DFT results

When Ga2AlPAs2 [P3m1] is calculated with r²SCAN, the volume per atom is 22.0 Å^3/atom.
We ran PET-OMat-S (machine-learned potential) on AgCrS2 [R3m] (+2% biaxial strain in the (0001) plane) and found that its lowest zone-centre optic mode frequency (negative when imaginary) is 26.08 cm-1.
When Tl8C4Te2SeS [R3m] ((11-20) in-plane biaxial strain of +2%) is calculated with PW91, the calculated energy band gap is 0.00 eV.
When B2 LiMg is calculated with GGA-PBE, the bulk elastic modulus is 26 GPa.
When V2WTiO8 [Pm] (in the unit cell of Nb2WTiO8) is calculated with GGA-PBE, the mean nearest-neighbour (NN) spacing is 1.931 Å and the mean bond length between the V site and its 6 nearest neighbours is 2.040 Å.
When Rb5Cd2As3 [I4/mmm] is calculated with GGA-PBEsol, the formation enthalpy is -0.17 eV per atom.
We ran r²SCAN on Ta2NbVO10 [Pm] (+3% uniaxial strain parallel to [100]) and found that its a-axis length is 4.040 Å, its cell parameter along the b axis is 3.771 Å, its unit-cell parameter c is 12.60 Å, its ρ is 5.759 g cm⁻³, its mean nearest-neighbour (NN) spacing is 1.822 Å and its shortest V–X distance (X in the first shell) is 1.596 Å.
When KScTi2O6 [P4/mmm] is calculated with MACE-MPA-0 (machine-learned potential), the second-order elastic constant C11 is 288.0 GPa, the second-order elastic constant C12 is 127.8 GPa, the second-order elastic constant C13 is 101.1 GPa, the second-order elastic constant C33 is 401.3 GPa and the second-order elastic constant C44 is -0.02 GPa.
When zinc-blende GaAs [F-43m] (+6.75% shear strain between [110] and [001]) is calculated with optB88-vdW (remark: without LO-TO splitting), the ω_max(Γ) is 264 cm-1. Experimentally, unstrained GaAs (F-43m) has a highest zone-centre phonon of 269 cm⁻¹ (far-infrared ellipsometry).
When ordered Ge0.5Si2.5N4 [I-4] ((001) in-plane biaxial strain of -0.8%) is calculated with LDA (remark: doubtful), the hole eff. mass (directional harmonic avg.) is 1.289 m0.
When In3P2As [Imm2] is calculated with PBE+D2 (remark: doubtful: the gap is so narrow that the bands may be inverted), the hole eff. mass (directional harmonic avg.) is 0.064 m0.
When ordered Ga0.25Al0.75N [P-43m] is calculated with SevenNet-l3i5 (machine-learned potential), the Hill-averaged shear modulus GH is 106.8 GPa, the aggregate Young's modulus Y (VRH) is 269.6 GPa, the second-order elastic constant C11 is 267.0 GPa, the second-order elastic constant C12 is 150.4 GPa, the second-order elastic constant C44 is 159.9 GPa and the νH is 0.263.
When InB4P5 [Cm] is calculated with PET-OMat-S (machine-learned potential), the formation enthalpy is -0.17 eV per atom.
We ran PET-OMat-S (machine-learned potential) on Fe4P [Pm-3m] and found that its volume per atom is 14.1 Å^3/atom.
When Na6SnWO8 [P2] ((001) in-plane biaxial strain of -1.2%) is calculated with GGA-PBEsol, the calculated energy band gap is 2.72 eV.
We ran MACE-MPA-0 (machine-learned potential) on AuAgIn8 [C222] and found that its formation enthalpy is -0.06 eV per atom.